Simulation summary

* orthorhombic zirconium titanate [Pmc21]: DFT (r2SCAN) calculated minimum vertical band gap 3.532 eV [measured: ZrTiO4 (alloy, Pbcn): band gap = 3.65 eV (diffuse reflectance at room temperature)]